Simulation summary

Within DFT-PBEsol, CsAuO [Cmcm] is found to have a conduction-band effective mass of 1.03 m0. Pb2HfTiN4 [Cm] (1 + 1 superlattice) was studied in DFT-PBE, where its conduction-band effective mass equals 0.44 m0. Li2Zn3Te4 [P-43m] was studied in PET-OMAD-S (machine-learned potential), where its GH equals 15.85 GPa, its E_VRH equals 41.53 GPa, its elastic stiffness constant C11 equals 53.09 GPa, its elastic stiffness constant C12 equals 28.19 GPa, its elastic stiffness constant C44 equals 18.62 GPa and its maximum zone-centre phonon frequency ω_max of the modelled cell equals 351.1 cm^-1. Zn4S2TeSe [P-4m2] (1 + 1 superlattice) was studied in DFT-PBEsol, where its ρ equals 5.030 g cm⁻³, its mean NN distance equals 2.391 Å, its lattice parameter along the a axis equals 3.971 Å, its c equals 11.14 Å, its average bond length from Se to its 4 closest atoms equals 2.434 Å and its average bond length from Te to its 4 closest atoms equals 2.569 Å. As measured, Si (Fd-3m) has a density of 2329 kg/m³ (diamond cubic, 298 K) and a = 5.43 Å (face-centred cubic). Within DFT-r2SCAN, c-Si is found to have a ρ of 2.318 g cm⁻³, a mean NN distance of 2.355 Å, a lattice parameter along the a axis of 5.440 Å and an average bond length from Si to its 4 closest atoms of 2.355 Å. When CuScO2 (P63/mmc) is measured, the volume is 12.74 Å³/atom (290 K, diffraction). 2H-CuScO2 [P63/mmc, hexagonal] was studied in DFT-PBEsol, where its cell volume per atom equals 13 Å³/atom. CdHgSSe [P2221, orthorhombic] (1:1 superlattice) was studied in DFT-PBE, where its ρ equals 6.198 g cm⁻³, its mean NN distance equals 2.616 Å, its lattice parameter along the a axis equals 6.089 Å, its unit-cell parameter b equals 6.120 Å, its c equals 6.097 Å and its average bond length from Cd to its 4 closest atoms equals 2.630 Å. Within MACE-MPA-0 (machine-learned potential), InGaNAs [Pm, monoclinic] (1:1 superlattice) is found to have a cell volume per atom of 19 Å³/atom.